rVV10 gives ordered Cd$_{0.5}$Zn$_{0.5}$S (P-6m2, no. 187) a density ρ of 3.941 g/cc, an average nearest-neighbor distance of 2.401 Å, a lattice parameter a of 4.063 Å, a c-axis length of 14.26 Å and a mean distance d$_{avg}$ of the 3 nearest atoms from the Cd site of 2.440 Å. PBE gives paraelectric lithium metatantalate a density ρ of 7.202 g/cc, an average nearest-neighbor distance of 1.990 Å, a lattice parameter a of 5.224 Å, a c-axis length of 13.81 Å and a mean distance d$_{avg}$ of the 6 nearest atoms from the Ta site of 1.997 Å. In experiments on it, a = 5.22, c = 13.763 Å (trigonal). In experiments on LiTaO3 (trigonal (3m), R3c), the density is 7.46 g/cm³ (single crystal). PBE predicts that LiMg (P-6m2, no. 187) has a density ρ of 1.220 g/cc, an average nearest-neighbor distance of 3.106 Å, a lattice parameter a of 3.113 Å, a c-axis length of 5.065 Å and a mean distance d$_{avg}$ of the 12 nearest atoms from the Mg site of 3.109 Å. LDA predicts that PtMgPb (Imma) has a density ρ of 11.95 g/cc, an average nearest-neighbor distance of 2.743 Å, a lattice parameter a of 5.574 Å, a unit cell dimension b of 6.115 Å, a c-axis length of 6.956 Å and a mean distance d$_{avg}$ of the 12 nearest atoms from the Mg site of 3.023 Å. PBEsol predicts that HfTa$_{2}$ (Fd-3m, no. 227) has a density ρ of 15.44 g/cc, an average nearest-neighbor distance of 2.896 Å, a lattice parameter a of 7.747 Å and a mean distance d$_{avg}$ of the 6 nearest atoms from the Ta site of 2.739 Å. PBEsol gives fct PtFe a density ρ of 15.45 g/cc, an average nearest-neighbor distance of 2.663 Å, a lattice parameter a of 2.689 Å, a c-axis length of 3.731 Å and a mean distance d$_{avg}$ of the 12 nearest atoms from the Pt site of 2.672 Å. In the lab, it shows a = 2.719, c = 3.722 Å (ordered FePt, small tetragonal cell). In the lab, PtFe (tetraferroplatinum, tetragonal, P4/mmm) shows a density of 15.16 g/cm³. PBE predicts that Ru$_{6}$GeSi$_{2}$ (P-62m, no. 189) has a density ρ of 9.713 g/cc, an average nearest-neighbor distance of 2.396 Å, a lattice parameter a of 6.126 Å, a c-axis length of 3.868 Å and a first-shell ⟨d⟩ at the Ru site of 2.739 Å. PBE gives Ag$_{2}$VNbO$_{6}$ (R3, no. 146) a density ρ of 6.246 g/cc, an average nearest-neighbor distance of 1.924 Å, a lattice parameter a of 5.506 Å, a c-axis length of 13.84 Å and a mean distance d$_{avg}$ of the 6 nearest atoms from the V site of 1.963 Å. r²SCAN+rVV10 predicts that NbSeTe (P6$_{3}$mc, no. 186) has a density ρ of 6.627 g/cc, an average nearest-neighbor distance of 2.668 Å, a lattice parameter a of 3.578 Å, a c-axis length of 13.54 Å and a mean distance d$_{avg}$ of the 6 nearest atoms from the Nb site of 2.703 Å. PBEsol predicts that Mn$_{6}$RuPtC$_{2}$ (P4/mmm, no. 123) (remark: doubtful) has a density ρ of 9.929 g/cc, an average nearest-neighbor distance of 2.039 Å, a lattice parameter a of 3.751 Å, a c-axis length of 7.724 Å and a mean distance d$_{avg}$ of the 6 nearest atoms from the C site of 1.899 Å. PBEsol predicts that Tl$_{5}$AuBi$_{6}$ (I4/mmm, no. 139) has a density ρ of 12.01 g/cc, an average nearest-neighbor distance of 3.255 Å, a lattice parameter a of 5.817 Å, a c-axis length of 20.21 Å and a mean distance d$_{avg}$ of the 10 nearest atoms from the Au site of 3.297 Å. r2SCAN gives La2LuAl3O9 (Cmmm) a density ρ of 7.157 g/cc, an average nearest-neighbor distance of 2.015 Å, a lattice parameter a of 5.298 Å, a unit cell dimension b of 15.87 Å, a c-axis length of 3.741 Å and a mean distance d$_{avg}$ of the 12 nearest atoms from the Lu site of 2.612 Å. PBEsol gives InGaAlSb$_{3}$ (P3m1, no. 156) a density ρ of 5.177 g/cc, an average nearest-neighbor distance of 2.683 Å, a lattice parameter a of 4.436 Å, a c-axis length of 10.86 Å and a mean distance d$_{avg}$ of the 4 nearest atoms from the Sb site of 2.717 Å. PBEsol gives VWN (P4/nmm, no. 129) a density ρ of 12.62 g/cc, an average nearest-neighbor distance of 2.093 Å, a lattice parameter a of 2.973 Å, a c-axis length of 7.406 Å and a first-shell ⟨d⟩ at the V site of 2.071 Å. PBEsol gives ordered Zr$_{0.25}$Ti$_{0.75}$O$_{2}$ (P2, no. 3) (15 GPa) a density ρ of 5.321 g/cc, an average nearest-neighbor distance of 1.887 Å, a shortest Zr nearest-neighbour distance of 2.053 Å, a maximum distance from Zr to its first-shell neighbors of 2.151 Å and a relative volume change of -11.52 %. PBEsol gives V2CoAu (P4/mmm) a density ρ of 11.09 g/cc, an average nearest-neighbor distance of 2.351 Å, a lattice parameter a of 3.182 Å, a c-axis length of 5.292 Å and a mean distance d$_{avg}$ of the 10 nearest atoms from the Co site of 2.521 Å. PBEsol gives D03 Fe$_{3}$Ga a density ρ of 8.520 g/cc, an average nearest-neighbor distance of 2.467 Å, a lattice parameter a of 5.698 Å and a mean distance d$_{avg}$ of the 8 nearest atoms from the Ga site of 2.467 Å. In experiments on Fe3Ga (Fm-3m), a = 5.812 Å. PBEsol predicts that ZrNi$_{4}$Ag (F-43m, no. 216) has a density ρ of 9.391 g/cc, an average nearest-neighbor distance of 2.515 Å, a lattice parameter a of 6.745 Å and a mean distance d$_{avg}$ of the 16 nearest atoms from the Ag site of 2.827 Å. LDA predicts that TaMoN$_{2}$ (P4/mmm, no. 123) has a density ρ of 12.72 g/cc, an average nearest-neighbor distance of 2.147 Å, a lattice parameter a of 3.044 Å, a c-axis length of 4.294 Å and a mean distance d$_{avg}$ of the 6 nearest atoms from the Mo site of 2.151 Å. PBE predicts that barium nickel tetrafluoride (BaNiF$_{4}$) (Cmc2$_{1}$, no. 36) has a density ρ of 4.959 g/cc, an average nearest-neighbor distance of 2.115 Å, a lattice parameter a of 4.200 Å, a unit cell dimension b of 14.76 Å, a c-axis length of 5.880 Å and a mean distance d$_{avg}$ of the 6 nearest atoms from the Ni site of 2.043 Å. When it is measured, a = 4.14 Å (on the paper's own axes). PBEsol predicts that Pt6GeSi2 (P31m) has a density ρ of 16.30 g/cc, an average nearest-neighbor distance of 2.431 Å, a lattice parameter a of 6.612 Å, a c-axis length of 3.495 Å and a first-shell ⟨d⟩ at the Pt site of 2.784 Å. PBE gives HfCoGa$_{5}$ (P4/mmm, no. 123) a density ρ of 8.574 g/cc, an average nearest-neighbor distance of 2.571 Å, a lattice parameter a of 4.143 Å, a c-axis length of 6.613 Å and a mean distance d$_{avg}$ of the 12 nearest atoms from the Hf site of 2.899 Å. PBEsol predicts that MgPb (P6$_{3}$/mmc, no. 194) has a density ρ of 6.999 g/cc, an average nearest-neighbor distance of 3.036 Å, a lattice parameter a of 4.577 Å, a c-axis length of 6.054 Å and a mean distance d$_{avg}$ of the 8 nearest atoms from the Mg site of 3.041 Å. PBEsol predicts that ordered GaP$_{0.5}$Sb$_{0.5}$ (R-3m, no. 166) has a density ρ of 6.163 g/cc, an average nearest-neighbor distance of 2.623 Å, a lattice parameter a of 3.674 Å, a c-axis length of 20.20 Å and a mean distance d$_{avg}$ of the 6 nearest atoms from the Ga site of 2.719 Å. PBEsol gives NaVOSe (Pmm2, no. 25) a density ρ of 3.711 g/cc, an average nearest-neighbor distance of 2.128 Å, a lattice parameter a of 3.434 Å, a unit cell dimension b of 4.301 Å, a c-axis length of 5.116 Å and a mean distance d$_{avg}$ of the 4 nearest atoms from the Na site of 2.617 Å. PBE gives tetragonal germanium(IV) oxide a density ρ of 6.017 g/cc, an average nearest-neighbor distance of 1.892 Å, a lattice parameter a of 4.467 Å, a c-axis length of 2.894 Å and a mean distance d$_{avg}$ of the 6 nearest atoms from the Ge site of 1.908 Å. When it is measured, the density is 6.239 g/cm³ (α, tetragonal, 293 K) and a = 4.395, c = 2.86 Å (X-ray diffraction). PBEsol predicts that L12 NiAu$_{3}$ (Pm-3m, no. 221) (uniaxial [110] strain of +3%) has a density ρ of 17.17 g/cc, an average nearest-neighbor distance of 2.793 Å, a shortest Au nearest-neighbour distance of 2.793 Å, a maximum distance from Au to its first-shell neighbors of 2.892 Å and a mean ε$_{trans}$ of -1.255 %. PBEsol predicts that Y$_{2}$MnFePb$_{2}$ (P-4m2, no. 115) has a density ρ of 8.641 g/cc, an average nearest-neighbor distance of 2.889 Å, a lattice parameter a of 4.325 Å, a c-axis length of 7.224 Å and a mean distance d$_{avg}$ of the 12 nearest atoms from the Fe site of 2.989 Å. PBE gives Pb2ZrSnO6 (P4/mmm) a density ρ of 8.323 g/cc, an average nearest-neighbor distance of 2.237 Å, a lattice parameter a of 4.172 Å, a c-axis length of 8.257 Å and a mean distance d$_{avg}$ of the 6 nearest atoms from the Sn site of 2.070 Å. PBE gives WTi$_{2}$VO$_{8}$ (Pmmm, no. 47) a density ρ of 5.869 g/cc, an average nearest-neighbor distance of 1.969 Å, a lattice parameter a of 2.924 Å, a unit cell dimension b of 6.598 Å, a c-axis length of 6.724 Å and a mean distance d$_{avg}$ of the 6 nearest atoms from the Ti site of 1.985 Å. r2SCAN predicts that SbNbO$_{4}$ (Pnna, no. 52) has a density ρ of 5.583 g/cc, an average nearest-neighbor distance of 1.932 Å, a lattice parameter a of 5.584 Å, a unit cell dimension b of 11.89 Å, a c-axis length of 4.994 Å and a minimum Nb–neighbor distance d$_{min}$ of 1.846 Å. Experiment gives SbNbO4 (stibiocolumbite, Pna21) a density of 5.728 g/cm³ (calculated from X-ray cell). r2SCAN predicts that rutile niobium(IV) oxide (P4$_{2}$/mnm, no. 136) has a density ρ of 5.874 g/cc, an average nearest-neighbor distance of 2.005 Å, a lattice parameter a of 4.945 Å, a c-axis length of 2.889 Å and a mean distance d$_{avg}$ of the 6 nearest atoms from the Nb site of 2.052 Å. As measured, NbO2 (P42/mnm) has a density of 5.9 g/cm³ (rutile type) and a = 4.846, c = 3.031 Å (rutile, high-temperature form).